Q: What does r2SCAN shifted to the HSE06 gap give for FrAg(NO₃)₂ in C2/m?
A: The zero-frequency electronic refractive index is 1.68, the optical dielectric constant is 2.81, the refractive index at 589 nm is 1.70, the double refraction at long wavelengths is 0.137, the 589 nm birefringence is 0.149 and the V_d is 38.

Task: estimate the r2SCAN+rVV10 shifted to the HSE06 gap result for C₆H₂₀N₃O₈P in P2₁.
Answer: zero-frequency electronic refractive index 1.58, optical dielectric constant 2.49, refractive index at 589 nm 1.59, double refraction at long wavelengths 0.100, 589 nm birefringence 0.107 and V_d 56

Task: estimate the r2SCAN+rVV10 shifted to the HSE06 gap result for Pu₂BrCl₈ in P1̄.
Answer: zero-frequency electronic refractive index 2.27, optical dielectric constant 5.17, refractive index at 589 nm 2.37, double refraction at long wavelengths 0.714, 589 nm birefringence 0.887 and direct absorption edge (α = 1 μm⁻¹) 1.64 eV

Task: estimate the r2SCAN+rVV10 shifted to the HSE06 gap result for 2H-chromium disulfide.
Answer: zero-frequency electronic refractive index 4.07, optical dielectric constant 16.5, refractive index at 589 nm 4.58, double refraction at long wavelengths 1.521, 589 nm birefringence 1.899 and direct absorption edge (α = 1 μm⁻¹) 1.08 eV

Task: estimate the r2SCAN+rVV10 shifted to the HSE06 gap result for CsCd₃Br₇ in C2/m.
Answer: zero-frequency electronic refractive index 1.98, optical dielectric constant 3.94, refractive index at 589 nm 2.05, double refraction at long wavelengths 0.102, 589 nm birefringence 0.124 and V_d 19

Task: estimate the r2SCAN shifted to the HSE06 gap result for Cu2GaAlO4 in P-3m1.
Answer: zero-frequency electronic refractive index 2.15, optical dielectric constant 4.63, refractive index at 589 nm 2.24, double refraction at long wavelengths 0.253, 589 nm birefringence 0.325 and V_d 17

Task: estimate the r2SCAN+U shifted to the HSE06 gap result for TiNbO₄ in P1̄.
Answer: zero-frequency electronic refractive index 2.36, optical dielectric constant 5.57, refractive index at 589 nm 2.72, double refraction at long wavelengths 0.197, 589 nm birefringence 0.451 and direct absorption edge (α = 1 μm⁻¹) 2.10 eV

Task: estimate the r2SCAN+rVV10 shifted to the HSE06 gap result for Li₃NdPm₂Te₆ in C2/m.
Answer: zero-frequency electronic refractive index 2.80, optical dielectric constant 7.86, refractive index at 589 nm 3.28, double refraction at long wavelengths 0.118, 589 nm birefringence 0.230 and direct absorption edge (α = 1 μm⁻¹) 2.56 eV

Q: What does r2SCAN shifted to the HSE06 gap give for Ca(OH)At in C2/m?
A: The zero-frequency electronic refractive index is 1.97, the optical dielectric constant is 3.89, the refractive index at 589 nm is 2.04, the double refraction at long wavelengths is 0.040, the 589 nm birefringence is 0.045 and the V_d is 20.

Task: estimate the r2SCAN shifted to the HSE06 gap result for Tl₂PbMo₂O₈ in R3̄m.
Answer: zero-frequency electronic refractive index 2.15, optical dielectric constant 4.63, refractive index at 589 nm 2.22, double refraction at long wavelengths 0.014, 589 nm birefringence 0.029 and V_d 22

Q: What does r2SCAN+rVV10 shifted to the HSE06 gap give for CsRbCu₂S₂ in P2₁/m?
A: The zero-frequency electronic refractive index is 2.01, the optical dielectric constant is 4.06, the refractive index at 589 nm is 2.17, the double refraction at long wavelengths is 0.401, the 589 nm birefringence is 0.653 and the direct absorption edge (α = 1 μm⁻¹) is 2.65 eV.

Task: estimate the r2SCAN+rVV10 shifted to the HSE06 gap result for Si₃CCl₈ in P1̄.
Answer: zero-frequency electronic refractive index 1.75, optical dielectric constant 3.07, refractive index at 589 nm 1.78, double refraction at long wavelengths 0.029, 589 nm birefringence 0.030 and V_d 46

Task: estimate the r2SCAN shifted to the HSE06 gap result for Sr3(Se2O5)(SeO3)Cl2 in Pnma.
Answer: zero-frequency electronic refractive index 1.81, optical dielectric constant 3.28, refractive index at 589 nm 1.84, double refraction at long wavelengths 0.073, 589 nm birefringence 0.077 and V_d 38

Task: estimate the r2SCAN shifted to the HSE06 gap result for CaAgP in Pnma.
Answer: zero-frequency electronic refractive index 3.32, optical dielectric constant 11.0, refractive index at 589 nm 4.17, double refraction at long wavelengths 0.208, 589 nm birefringence 0.856 and direct absorption edge (α = 1 μm⁻¹) 1.41 eV

Task: estimate the r2SCAN shifted to the HSE06 gap result for Ca₃Mn₂Cu₂As₄ in P3̄m1.
Answer: zero-frequency electronic refractive index 3.23, optical dielectric constant 10.4, refractive index at 589 nm 4.00, double refraction at long wavelengths 0.135, 589 nm birefringence 0.034 and direct absorption edge (α = 1 μm⁻¹) 1.56 eV

Task: estimate the r2SCAN+rVV10 shifted to the HSE06 gap result for Rb2CdGeBr6 in R-3.
Answer: zero-frequency electronic refractive index 2.09, optical dielectric constant 4.36, refractive index at 589 nm 2.25, double refraction at long wavelengths 0.020, 589 nm birefringence 0.019 and direct absorption edge (α = 1 μm⁻¹) 2.96 eV

Q: What does r2SCAN+U shifted to the HSE06 gap give for Co₂P₃O₁₀ in P2₁/m?
A: The zero-frequency electronic refractive index is 2.51, the optical dielectric constant is 6.32, the refractive index at 589 nm is 1.57, the double refraction at long wavelengths is 1.507, the 589 nm birefringence is 0.806 and the direct absorption edge (α = 1 μm⁻¹) is 0.80 eV.

Task: estimate the r2SCAN shifted to the HSE06 gap result for ordered Sn₀.₂₅Ge₀.₇₅O₂ in Immm.
Answer: zero-frequency electronic refractive index 1.93, optical dielectric constant 3.73, refractive index at 589 nm 1.96, double refraction at long wavelengths 0.079, 589 nm birefringence 0.077 and V_d 42

Task: estimate the r2SCAN shifted to the HSE06 gap result for ZnMnS2 in R3m.
Answer: zero-frequency electronic refractive index 2.31, optical dielectric constant 5.32, refractive index at 589 nm 2.42, double refraction at long wavelengths 0.049, 589 nm birefringence 0.068 and V_d 15

Q: What does r2SCAN shifted to the HSE06 gap give for K₃PdRh₃O₈ in R3̄m?
A: The zero-frequency electronic refractive index is 2.46, the optical dielectric constant is 6.04, the refractive index at 589 nm is 3.08, the double refraction at long wavelengths is 0.567, the 589 nm birefringence is 1.211 and the direct absorption edge (α = 1 μm⁻¹) is 2.03 eV.

Task: estimate the r2SCAN+rVV10 shifted to the HSE06 gap result for KVBr₂F₄ in C2/m.
Answer: zero-frequency electronic refractive index 2.24, optical dielectric constant 5.01, refractive index at 589 nm 1.81, double refraction at long wavelengths 0.816, 589 nm birefringence 0.349 and direct absorption edge (α = 1 μm⁻¹) 1.72 eV

Task: estimate the r2SCAN shifted to the HSE06 gap result for Na₃Li₂AgCl₆ in C2/m.
Answer: zero-frequency electronic refractive index 1.68, optical dielectric constant 2.83, refractive index at 589 nm 1.70, double refraction at long wavelengths 0.008, 589 nm birefringence 0.009 and V_d 47

Q: What does r2SCAN+U shifted to the HSE06 gap give for MgNi₂Fe₃Sb(PO₄)₆ in P1?
A: The zero-frequency electronic refractive index is 1.74, the optical dielectric constant is 3.03, the refractive index at 589 nm is 1.77, the double refraction at long wavelengths is 0.022, the 589 nm birefringence is 0.017 and the direct absorption edge (α = 1 μm⁻¹) is 1.73 eV.

Task: estimate the r2SCAN shifted to the HSE06 gap result for strontium orthosilicate in Fddd.
Answer: zero-frequency electronic refractive index 1.68, optical dielectric constant 2.83, refractive index at 589 nm 1.70, double refraction at long wavelengths 0.007, 589 nm birefringence 0.008 and V_d 59
Experimentally, Sr2SiO4 (P21/c) has a refractive index of 1.732 (at 589 nm, middle principal value, immersion).